{"formula": "rhombohedral LaLuCO", "sg": "R3m", "case": "-3% uniaxial deformation along [0001]", "xc": "r2SCAN", "mean atomic volume [A^3/atom]": 16.3}
{"formula": "NbMoPt2", "sg": "Pm", "case": "-1% biaxial strain in the (001) plane", "xc": "MACE-MPA-0 (machine-learned potential)", "mean atomic volume [A^3/atom]": 15.8}
{"formula": "1T-tin diselenide", "sg": "P-3m1", "xc": "LDA", "mean atomic volume [A^3/atom]": 25.2, "expt.": "volume 25.74 Å³/atom (diffraction)"}
{"formula": "NbMoN2", "sg": "P-6m2", "xc": "PBEsol", "mean atomic volume [A^3/atom]": 10.2}
{"formula": "W6CoCu", "sg": "Pm-3", "xc": "MACE-MPA-0 (machine-learned potential)", "mean atomic volume [A^3/atom]": 14.9}
{"formula": "trigonal Al6N5Sb", "sg": "P3m1", "xc": "PBE", "mean atomic volume [A^3/atom]": 13.2}
{"formula": "cubic Rb2WCl6", "sg": "Fm-3m", "case": "P = 0.5 GPa", "xc": "MACE-MPA-0 (machine-learned potential)", "mean atomic volume [A^3/atom]": 29.3, "expt.": "Rb2WCl6 (Fm-3m) at ambient pressure: volume 27.42 Å³/atom (293 K, diffraction)"}
{"formula": "hexagonal Ga3NO3", "sg": "P63/m", "case": "(0001)-plane biaxial strain: -0.5%", "xc": "PET-OMAD-S (machine-learned potential)", "mean atomic volume [A^3/atom]": 13.0}